## Ge2Si (C2221)
DFT-PBEsol results
average volume per atom: 19.5 Å^3/atom

## MgPo4Zn3 (P-43m)
DFT-r2SCAN results
average volume per atom: 33.0 Å^3/atom

## tantalum disulfide (R-3m), +1.2% uniaxial strain along [11-20]
r2SCAN+D3(BJ) results
average volume per atom: 19.7 Å^3/atom
expt.: unstrained TaS2 (Fmm2): volume 35.06 Å³/atom (diffraction)

## β-oxygen
HSE06+D3(BJ) results
average volume per atom: 21.5 Å^3/atom

## NiF3 (Pm-3m)
SOGGA results
average volume per atom: 12.5 Å^3/atom

## AgBaCu2 (R-3m)
HISS results
average volume per atom: 24.5 Å^3/atom

## CdZn7S7Se (P3m1)
Stillinger-Weber (force field) results
average volume per atom: 20.7 Å^3/atom

## Ga2STe (P4/mmm), at 4 GPa
DFT (LDA) results
average volume per atom: 19.8 Å^3/atom

## C2H5N7O4 (P21/c), at 1 GPa
CHGNet 0.3.0+D3(BJ) (machine-learned potential) results
remark: doubtful: it relaxed to a cell whose proportions differ from the given one's by over 8%
average volume per atom: 8.9 Å^3/atom
expt.: C2H5N7O4 (P21/c) at ambient pressure: volume 9.37 Å³/atom (153 K, diffraction)

## chromium vanadate (C2/m)
DFT-r2SCAN results
average volume per atom: 11.2 Å^3/atom
expt.: CrVO4 (Cmcm): volume 11.38 Å³/atom (diffraction)

## cadmium tin phosphide chalcopyrite, -3% biaxial strain in the (001) plane
DFT-r2SCAN results
average volume per atom: 24.8 Å^3/atom

## TiCr3C2N2 (C2/m)
PET-OMat-S (machine-learned potential) results
average volume per atom: 8.8 Å^3/atom

## NaNbS2 (P-6m2), -1% biaxial strain in the (0001) plane
DFT-HSE06 results
average volume per atom: 17.5 Å^3/atom
expt.: unstrained NaNbS2 (P63/mmc): volume 17.81 Å³/atom (diffraction)

## alpha-aluminum hydride, at 5 GPa
DFT-PBEsol results
average volume per atom: 7.2 Å^3/atom
expt.: AlH3 (Pnnm) at ambient pressure: volume 9.52 Å³/atom (293 K, diffraction)

## K2NaO9Ta3 (P-3m1), -0.8% biaxial strain in the (0001) plane
DFT-r2SCAN results
average volume per atom: 12.5 Å^3/atom

## Ge2NiV2 (C2/m)
DFT-r2SCAN results
average volume per atom: 13.6 Å^3/atom

## Ti6InGaN2 (P4/mmm)
vdW-DF2 results
average volume per atom: 15.1 Å^3/atom

## Co2Cu8Pt (C2/m)
DFT-PBEsol results
average volume per atom: 11.6 Å^3/atom

## Au2Cr (Pnma)
DFT-HSE06 results
average volume per atom: 17.2 Å^3/atom

## Ag2Ta6TiV3 (I4mm)
MACE-MPA-0 (machine-learned potential) results
remark: doubtful: it relaxed to a cell whose proportions differ from the given one's by over 8%
average volume per atom: 17.0 Å^3/atom

## cesium hexafluoroiodate(V) (R-3m)
DFT-PBEsol results
average volume per atom: 20.6 Å^3/atom

## Ag2SnTl3Zr2 (Fmmm)
DFT-r2SCAN results
average volume per atom: 21.7 Å^3/atom

## magnesium aluminate (Cmcm), +3.6% biaxial strain in the (001) plane
rigid-ion Morse (force field) results
average volume per atom: 8.9 Å^3/atom
expt.: unstrained MgAl2O4 (Fd-3m): volume 9.42 Å³/atom (diffraction)

## carbon dioxide (I-42d)
GAM results
average volume per atom: 7.7 Å^3/atom
expt.: CO2 (Pa-3): volume 14.82 Å³/atom (150 K, diffraction)

## Co2Fe3Zn3 (R3m), at 3 GPa
DFT-PBEsol results
average volume per atom: 11.2 Å^3/atom

## CdHgTe2 (P63mc)
Stillinger-Weber (force field) results
average volume per atom: 33.8 Å^3/atom

## CSiSnTa (Pmm2)
DFT-r2SCAN results
average volume per atom: 17.3 Å^3/atom

## Ti4ReCo (Cmmm)
DFT-HSE06 results
average volume per atom: 14.9 Å^3/atom

## Au2V (Immm)
PET-OMat-S (machine-learned potential) results
remark: not the ground state; doubtful: it relaxed to a cell whose proportions differ from the given one's by over 8%
average volume per atom: 16.8 Å^3/atom
expt.: Au2V (Cmcm): volume 15.93 Å³/atom (diffraction)

## Al4Ge2NiY2 (I4/mmm)
DFT-r2SCAN results
average volume per atom: 18.3 Å^3/atom

## AlB2-type tantalum diboride (P6/mmm)
DFT (LDA) results
average volume per atom: 8.9 Å^3/atom
expt.: volume 8.81 Å³/atom (diffraction)

## In4Bi (P-3m1)
DFT-r2SCAN results
average volume per atom: 27.9 Å^3/atom